DFT results

| Crystal | Symmetry | Case | Theory | Remark | Highest Γ-point phonon frequency [cm⁻¹] | measured |
|---|---|---|---|---|---|---|
| indium suboxide (In2O) | Pn-3m, #224 | - | SevenNet-l3i5 (machine-learned potential) | without LO-TO splitting | 234 | - |
| tungsten disulfide (WS2) | - | sheet | PET-OMat-S (machine-learned potential) | without LO-TO splitting | 425 | - |
| Ba2SbVO6 | Amm2 | - | PET-OMat-S (machine-learned potential) | without LO-TO splitting | 812 | - |
| Pb4SSe3 | P-6m2 | - | PET-OMat-S (machine-learned potential) | without LO-TO splitting | 167 | - |
| WSeTe | P-6m2 | - | PBE+D3(BJ) | without LO-TO splitting | 293 | - |
| lutetium zirconium sulfide (Lu3ZrS4) | Pm-3m, #221 | - | SevenNet-0 (machine-learned potential) | without LO-TO splitting | 282 | - |
| iron cobalt oxide (FeCoO2) | P3m1, #156 | - | MACE-MPA-0 (machine-learned potential) | without LO-TO splitting | 475 | - |
| Hg3S2Se | P3m1, #156 | - | DFT-r2SCAN | without LO-TO splitting | 270 | - |
| copper gallium oxide (CuGaO2) | R3m, #160 | - | MACE-MPA-0 (machine-learned potential) | without LO-TO splitting | 529 | CuGaO2 (rhombohedral delafossite, R-3m): highest zone-centre phonon = 729 cm⁻¹ (Raman spectroscopy) |
| CsCl-type YZn | - | - | DFT-r2SCAN | without LO-TO splitting | 149 | - |
| WSe2 | - | sheet, on the lattice of PtSe2 | PET-MAD-S 1.6 (machine-learned potential) | without LO-TO splitting | 234 | - |
| TiSi | Cmmm | +1% biaxial strain in the (010) plane | DFT-PBEsol | without LO-TO splitting | 355 | - |
| ScBN2 | P3m1, #156 | - | PET-OMAD-S (machine-learned potential) | without LO-TO splitting | 1042 | - |
| ZrW4N5 | I4/m | - | MACE-MPA-0 (machine-learned potential) | without LO-TO splitting | 575 | - |
| calcium cadmium fluoride (CaCdF4) | P4/mmm, #123 | -0.8% biaxial strain in the (100) plane | PET-OMAD-S+D3(BJ) (machine-learned potential) | without LO-TO splitting | 400 | - |
| lanthanum titanium vanadium sulfide (La2TiVS6) | Fm-3m, #225 | - | SevenNet-l3i5 (machine-learned potential) | without LO-TO splitting | 460 | - |
| GaAlPAs | Pmm2 | +0.5% biaxial strain in the (001) plane | DFT-PBEsol | without LO-TO splitting | 427 | - |
| lanthanum iron ruthenium silicide (La4FeRu3Si4) | I-42m, #121 | - | DFT-PBEsol | without LO-TO splitting | 379 | - |
| In3GaN3As | P3m1 | +1.5% shear strain between [0001] and [11-20] | DFT-PBEsol | without LO-TO splitting | 541 | - |
| nickel monoboride (NiB) | P6_3/mmc, #194 | - | PET-OMat-S (machine-learned potential) | without LO-TO splitting | 1106 | - |
| Pb2SSe | R-3m | +3% shear strain between [1-100] and [0001] | RPBE | without LO-TO splitting | 186 | - |
| lanthanum scandate (LaScO3) | P3m1, #156 | - | SevenNet-l3i5 (machine-learned potential) | without LO-TO splitting | 559 | - |
| ordered PbGe0.5Si2.5 | Cm, #8 | - | MACE-MPA-0 (machine-learned potential) | without LO-TO splitting | 367 | - |
| ordered W0.5Mo0.5STe | P3m1, #156 | +4.5% biaxial strain in the (0001) plane, other dimensions held | PET-OMat-S+D3(BJ) (machine-learned potential) | without LO-TO splitting | 383 | - |